Calculated properties

K3AuO (Pm-3m) / PBEsol / volume per atom: 28.2 A^3/atom; vs experimental value: volume 28.78 Å³/atom (diffraction)